First-principles data

* Pb3TiO5 (space group Pmmn): DFT-r2SCAN calculated electronic band gap 2.71 eV
* ThOTe (space group P4/nmm): r2SCANh calculated electronic band gap 1.59 eV [expt.: optical gap = 1.45 eV (at an unstated temperature, by optical absorption, on a single crystal)]
* wolframite-type ZnWO4: HSE06+D3 calculated electronic band gap 4.53 eV
* Ag2ZrTe3 (space group C2/m): DFT-HSE06 calculated electronic band gap 0.97 eV
* Li4CrO5 (space group C2/c): r2SCAN+rVV10 calculated electronic band gap 1.45 eV
* Hf2Zn (space group I4/mmm): DFT-r2SCAN calculated electronic band gap 0.00 eV
* Ga7Al8GeSb16 (space group P1): HSEsol calculated electronic band gap 0.00 eV
* Ba2Zr3Nb4O18 (space group P21/c): DFT-r2SCAN calculated electronic band gap 3.84 eV
* MgGaF5 (space group C2/c): DFT-HSE06 calculated electronic band gap 8.13 eV
* Al15Sn8MoO32 (space group P1): DFT-HSE06 calculated electronic band gap 1.62 eV
* CaCoTi(PO4)3 (space group R3c): r2SCAN+U calculated electronic band gap 1.55 eV
* YFe(BO3)2 (space group R-3): DFT-HSE06 calculated electronic band gap 3.96 eV